Lu2CoZrO6 (Fm-3m) by BLYP -> net spin moment 0.07 μB/atom
21R-SiC, +1.5% biaxial strain in the (11-20) plane, other dimensions held by PBE+D3 -> calculated E_g 1.74 eV; vs experiment: unstrained SiC (21R, R3m): band gap 2.85 eV (4.2 K)
SbAlNP (R3m, No. 160) by PET-MAD-S 1.6 (machine-learned potential) (remark: without LO-TO splitting) -> highest Γ-point phonon frequency 593 cm⁻¹
ScTaN2 (P63/mmc) by PET-OMat-S (machine-learned potential) -> mean atomic volume 10.9 A^3/atom
InScO3 (R3c, No. 161) by GGA-PBE -> mean atomic volume 12.6 A^3/atom
AgCuAuSn (F-43m) by WC -> calculated E_g 0.00 eV
Ba2TiTaO6 (P4/mmm, No. 123), on the lattice of Ba2HfTaO6 by LAK -> net spin moment 0.08 μB/atom
CuAlTe2 (P3m1, No. 156), -3% biaxial strain in the (0001) plane, other dimensions held by GGA-PBE -> strain energy per atom 19.46 meV per atom, average in-plane stress (tensile positive) -3.993 GPa
CdGeAs4P2 (P-6m2, No. 187), at 6 GPa by GGA-PBEsol -> length of lattice vector a 3.521 Å, length of lattice vector c 13.04 Å, crystallographic density D_x 6.487 g/cc, mean nearest-neighbor separation 2.550 Å, minimum first-shell distance around Ge 2.637 Å, maximum distance from Ge to its first-shell neighbors 2.637 Å
PbTiBr6, sheet, +3.2% uniaxial strain along a shortest lattice vector, other dimensions held by GGA-PBE -> EA 5.11 eV
AgCuGa2Se4 (I-4, No. 82), -2.25% uniaxial strain along [110] by GGA-PBEsol -> strain energy per atom 2.559 meV per atom, uniaxial tensile stress (negative in compression) -1.580 GPa
Cd3P2 (Pn-3m) by GGA-PBEsol -> mean atomic volume 23.2 A^3/atom; vs experiment: volume 22.25 Å³/atom (diffraction)
Cd2InAlO5 (P63/mmc) by r2SCAN+D4 -> mean atomic volume 13.0 A^3/atom
Sr2HfTiO6 (P4/mmm) by SevenNet-l3i5 (machine-learned potential) -> E_form -3.24 eV per atom
RuCoNi3Al5 (Amm2, No. 38) by PET-OMat-S (machine-learned potential) -> mean atomic volume 12.3 A^3/atom
HfNb3WC5 (R3m), +1% biaxial strain in the (0001) plane, other dimensions held by GGA-PBEsol -> electronic density of states near the Fermi level (within about 0.2 eV) 0.310 states/eV per atom, strain energy per atom 4.964 meV per atom, average in-plane stress (tensile positive) 7.154 GPa
BaCaTi2O6 (P4/mmm, No. 123), +1% biaxial strain in the (001) plane by GGA-PBEsol -> calculated lowest direct band-gap energy E_dir 2.046 eV
tetradymite-type Sb2SeTe2 (R-3m), +3% uniaxial strain along [11-20], other dimensions held by PBE+D3(BJ) -> softest optical mode frequency at q = 0 (negative if unstable) 45.36 cm⁻¹
ZrTiSnSe6, free-standing 2D crystal, -1.2% biaxial strain in its plane by r²SCAN -> IP 5.90 eV
Mo2Ni (Fm-3m) by GGA-PBEsol -> electronic density of states near the Fermi level (within about 0.2 eV) 1.256 states/eV per atom
ZrGe2SiO8 (C2/m, No. 12) by LDA (remark: doubtful) -> harmonic average of the effective mass of holes over crystal directions 1.542 m0
TiF (P63mc), at 10 GPa by LDA -> mean atomic volume 11.0 A^3/atom
In2Ga2SSe3, free-standing 2D crystal, +1.2% biaxial strain in its plane by HSE06@PBE -> calculated E_g 2.14 eV
β-Sn3N4 by r²SCAN -> mean atomic volume 16.7 A^3/atom